Calculated properties

r²SCAN gives a (110)-oriented ordered Ga₀.₅Al₀.₅P surface in Pmc2₁, #26 (t_film = 10.0 Å) a VBM depth below vacuum of 5.7 eV. r²SCAN predicts that the (10-10) surface of KAgBr2 in P-3m1 (11.0 Å film) has a VBM depth below vacuum of 5.7 eV. Measurements on WS2 (R3m) find an ionisation energy of 5.74 eV (film, 1 layer). rSCAN gives a sheet of 3R-WS2 in R3m (3 layers) (remark: doubtful) a VBM depth below vacuum of 5.3 eV. HSE06@PBE gives a (11-20)-oriented ordered ZnS₀.₅Se₀.₅ surface in R3m, #160 (t_film = 3.9 Å) a VBM depth below vacuum of 6.7 eV. rev-vdW-DF2 predicts that a 2D sheet of MoO₂Br₂ in Cc, #9 (2-layer slab) has a VBM depth below vacuum of 7.0 eV. r2SCAN+D3(BJ)-ATM predicts that a (11-20)-oriented Li₂TaNbO₆ surface in R-3, #148 (t_film = 5.2 Å) has a VBM depth below vacuum of 7.2 eV. HSE06@PBE predicts that a (10-10)-oriented w-BN surface (t_film = 6.6 Å) has a VBM depth below vacuum of 6.5 eV. HSE gives a 2D sheet of ordered AlTe₀.₅Se₀.₅ in R3m, #160 (2-layer slab) (remark: doubtful) a VBM depth below vacuum of 5.5 eV. GGA-PBEsol predicts that a (11-20)-oriented ordered Cd₀.₂Zn₀.₈Se surface in R3m, #160 (t_film = 6.1 Å) has a VBM depth below vacuum of 5.7 eV. r²SCAN predicts that a (110)-oriented NbN surface in I4₁md, #109 (t_film = 17.5 Å) has a VBM depth below vacuum of 2.9 eV. rev-vdW-DF2 gives a sheet of PtSSe in P21/m (1 layer) a VBM depth below vacuum of 6.1 eV. r²SCAN gives the (11-20) surface of InBP2 in R3m (5.4 Å film) a VBM depth below vacuum of 4.3 eV. r2SCAN0+D4 predicts that a (010)-oriented ordered Cd₀.₇₅Zn₀.₂₅O surface in C2/m, #12 (t_film = 8.2 Å) (remark: doubtful: the step to a band edge, which was taken from another method's bands, may not hold here) has a VBM depth below vacuum of 5.8 eV. GGA-PBEsol predicts that a (110)-oriented ordered Cs₀.₅K₀.₅F surface in P4/mmm, #123 (t_film = 11.4 Å) has a VBM depth below vacuum of 5.3 eV. PBE+D3(BJ) gives a 2D sheet of AlBr₃ in C2/m, #12 (thickness 1 layer) a VBM depth below vacuum of 7.0 eV. HSE gives a 2D sheet of GeTe a VBM depth below vacuum of 4.5 eV.